Computed values

Sc₄Pt₂PdCu [R3̄m, rhombohedral] | PET-OMat-S (machine-learned potential) | bulk modulus B_0: 116 GPa
Sc₅Ag₄Si [P4/mmm, tetragonal] | PET-OMat-S (machine-learned potential) | bulk modulus B_0: 80 GPa
NS₂ [P1̄, triclinic], at 4.5 GPa | DD-r2SCANH | theoretical E_g (direct): 2.246 eV
Ni₄Pd₃ [I4/mmm, tetragonal], on the lattice of Ni4Ag3 | r2SCAN | density of states within about 0.2 eV of the Fermi energy: 0.865 states/eV per atom | near-E_F spin polarization: -62.55 % | maximum atom-resolved spin moment: 0.930 μB
PdGa₂F₈ [C2/m, monoclinic] | HSE12s (remark: doubtful: a missing or small moment may come from starting with too little spin, or none) | theoretical E_g (direct): 3.612 eV
36H-carborundum [P3m1, trigonal], +1.5% uniaxial strain along [0001] | GFN1-xTB (tight binding) | average electron effective mass: 0.75 m₀; vs observed: unstrained SiC (alpha, wurtzite, P63mc): electron mass 0.6 m_e (300 K)
V₂Mn₄GeSi [P4/mmm, tetragonal], P4/mmm order with 33% unlike pairs | MACE-MPA-0 (machine-learned potential) | V/N: 11.8 Å3/atom
1T-TiS2 [P-3m1] | GFN1-xTB (tight binding) (remark: doubtful: it relaxed to a cell whose proportions differ from the given one's by over 8%) | bulk modulus B_0: 48 GPa; vs observed: bulk modulus 45.9 GPa (by x-ray diffraction under pressure)
Sr₂ZrIrO₆ [C2/m, monoclinic], at 4 GPa | r2SCAN | density of states within about 0.2 eV of the Fermi energy: 0.336 states/eV per atom | near-E_F spin polarization: -90.52 % | maximum atom-resolved spin moment: 0.521 μB
Sc₂Hg₃Sb₄ [P4̄3m, cubic], +3.6% uniaxial strain along [110] | PBEsol | energy relative to the unstrained structure: 3.474 meV/atom | longitudinal stress in uniaxial tension (+) or compression (−): 1.051 GPa
WMo2 [P-1], at 10 GPa | PET-OMAD-S (machine-learned potential) | V/N: 14.9 Å3/atom
ReF6 [R-3] | vdW-DF2 | density of states within about 0.2 eV of the Fermi energy: 1.002 states/eV per atom | near-E_F spin polarization: 99.66 % | maximum atom-resolved spin moment: 0.708 μB
Co2AgSb4 [R-3m] | PBEsol | ΔE_f: -0.05 eV atom⁻¹
HfPt₂Al [Fm3̄m, cubic] | r2SCAN | crystallographic density D_x: 14.95 g/cm^3 | average nearest-neighbor distance: 2.780 Å | unit cell dimension a: 6.420 Å | average distance from the Hf site to its 8 nearest neighbors: 2.780 Å
VPd5Te [P4/mmm] | OFR2 | net magnetic moment μ: 0.00 μB per atom
Cu2MnTiS4 [Fmm2], on the lattice of Cu2MnZrS4 | PBEsol | hole effective mass m_h* harmonically averaged over directions: 0.925 m₀ | Hill shear modulus: 20.37 GPa | Hill Young's modulus E_H: 55.39 GPa | maximum atom-resolved spin moment: 4.015 μB | polycrystalline Poisson's ratio ν (Hill average): 0.360 | aggregate compressional wave velocity V_P: 4.928 km s⁻¹
AuInSe₂ [R3̄m, rhombohedral] | HSE06 | ΔE_f: -0.23 eV atom⁻¹
MgZnHg₄Te₆ [Cm, monoclinic] | HSE06 | theoretical E_g (direct): 0.740 eV
Ca2NiN2 [C2/m], +1% uniaxial strain along [010], other dimensions held | LDA | density of states within about 0.2 eV of the Fermi energy: 0.412 states/eV per atom
C₄H₆N₆S₃ [C2/c, monoclinic] | LDA | hole effective mass m_h* harmonically averaged over directions: 1.900 m₀
ZrTi₂Pd₅ [P4mm, tetragonal] | PET-OMAD-S (machine-learned potential) | energy difference ΔE with respect to the Imm2 ordered configuration: 6.106 meV/atom
A15 V₃Sn, -3.6% uniaxial strain along [111] | r2SCAN | density of states within about 0.2 eV of the Fermi energy: 1.270 states/eV per atom | energy relative to the unstrained structure: 3.264 meV/atom | longitudinal stress in uniaxial tension (+) or compression (−): -2.299 GPa
Fe₂Pt₃Co₂ [C2/m, monoclinic] | PBEsol | net magnetic moment μ: 1.45 μB per atom
NbW₄Si₃C₈ [P3m1, trigonal] | PBEsol+DMFT | max. long-lived d moment (PM state): 0.062 μB | maximum equal-time d-shell moment: 1.656 μB | quasiparticle mass enhancement 1/Z: 1.010